Computed values

CsKCAs₂ (space group C2/m, monoclinic), (2+2) SL by DFT-PBEsol (remark: doubtful) -> one-third of the trace of the high-frequency dielectric tensor 4.456, direction-averaged n(0) 2.111
rutile-type calcium bromide by DFT-PBEsol -> one-third of the trace of the high-frequency dielectric tensor 3.246, direction-averaged n(0) 1.802, optical birefringence (extraordinary minus ordinary) 0.028
ordered ZnSe₀.₂₅Te₀.₇₅ (space group R3m, rhombohedral) by DFT-PBEsol (remark: doubtful) -> one-third of the trace of the high-frequency dielectric tensor 9.085, direction-averaged n(0) 3.014
ordered Sr₀.₅Ca₀.₅O (space group P-3m1, trigonal), (3+3) SL by DFT-PBEsol -> one-third of the trace of the high-frequency dielectric tensor 3.892, direction-averaged n(0) 1.973, optical birefringence (extraordinary minus ordinary) 0.003
Cu2C2N2SeS (space group Pc), 2 + 2 superlattice by DFT-PBEsol -> one-third of the trace of the high-frequency dielectric tensor 5.066, direction-averaged n(0) 2.251
MgAs₂ (space group I4₁22, tetragonal) by DFT-PBEsol (remark: doubtful) -> one-third of the trace of the high-frequency dielectric tensor 11.97, direction-averaged n(0) 3.459
wolframite-type magnesium molybdate by DFT-PBEsol -> one-third of the trace of the high-frequency dielectric tensor 4.859, direction-averaged n(0) 2.204 [measured: MgMoO4 (C2/m): refractive index = 1.84 (powder, at 589 nm, greatest principal value, grain immersion in white light)]
ordered KBr₀.₅Cl₀.₅ (space group P4/nmm, tetragonal), (2+2) SL by DFT-PBEsol -> one-third of the trace of the high-frequency dielectric tensor 2.500, direction-averaged n(0) 1.581, optical birefringence (extraordinary minus ordinary) -0.003
RbCs₂Cu₃P₂ (space group R-3m, rhombohedral) by DFT-PBEsol -> one-third of the trace of the high-frequency dielectric tensor 7.058, direction-averaged n(0) 2.657
K2Al2SeS3 (space group Cm) by DFT-PBEsol -> one-third of the trace of the high-frequency dielectric tensor 5.392, direction-averaged n(0) 2.322
MgAsP (space group C222, orthorhombic), (2+2) SL by DFT-PBEsol (remark: doubtful) -> one-third of the trace of the high-frequency dielectric tensor 10.45, direction-averaged n(0) 3.233
ZnCdC2N4 (space group R-3m), 1 + 1 superlattice by DFT-PBEsol -> one-third of the trace of the high-frequency dielectric tensor 4.766, threshold energy for strong absorption (10 per micrometer) 3.904 eV, reflectance at 589 nm 16.94 %, 589 nm refractive index 2.399, extinction coefficient at 589 nm 0.000, 193 nm refractive index 2.055
silver dicyanamide (space group Cmcm, orthorhombic) by EV93 -> one-third of the trace of the high-frequency dielectric tensor 3.316, direction-averaged n(0) 1.821
NbCoSi (space group F-43m) by DFT-PBEsol (remark: doubtful) -> one-third of the trace of the high-frequency dielectric tensor 22.53, direction-averaged n(0) 4.747
Be₈CoIrAl₂ (space group P-4m2, tetragonal), (1+1) SL by DFT-PBEsol (remark: doubtful) -> one-third of the trace of the high-frequency dielectric tensor 22.20, direction-averaged n(0) 4.712
calcium bromide chloride (space group P-42₁m, tetragonal), (2+2) SL by DFT-PBEsol -> one-third of the trace of the high-frequency dielectric tensor 3.055, direction-averaged n(0) 1.748, optical birefringence (extraordinary minus ordinary) 0.025
anatase-type stannic oxide by DFT-PBEsol -> one-third of the trace of the high-frequency dielectric tensor 4.188, direction-averaged n(0) 2.046 [measured: SnO2 (P42/mnm): refractive index = 2 (mean index); SnO2 (rutile, P42/mnm): electronic permittivity = 3.9]
ordered LuTa₀.₅Nb₀.₅O₄ (space group C2, monoclinic), (1+1) SL by DFT-PBEsol -> one-third of the trace of the high-frequency dielectric tensor 4.954, direction-averaged n(0) 2.226
MgZnC (space group P4/nmm, tetragonal), (1+1) SL by DFT-PBEsol (remark: doubtful) -> one-third of the trace of the high-frequency dielectric tensor 10.79, direction-averaged n(0) 3.284
Ag₂ScAlO₄ (space group P2/c, monoclinic), (2+2) SL by DFT-PBEsol -> one-third of the trace of the high-frequency dielectric tensor 6.185, direction-averaged n(0) 2.487
ordered InBr₀.₅Cl₀.₅ (space group Pmmm, orthorhombic), (3+3) SL by DFT-PBEsol (remark: doubtful) -> one-third of the trace of the high-frequency dielectric tensor 6.876, direction-averaged n(0) 2.622
ordered AgAl₀.₅Ga₀.₅S₂ (space group P3m1, trigonal), (1+1) SL by DFT-PBEsol (remark: doubtful) -> one-third of the trace of the high-frequency dielectric tensor 9.375, direction-averaged n(0) 3.062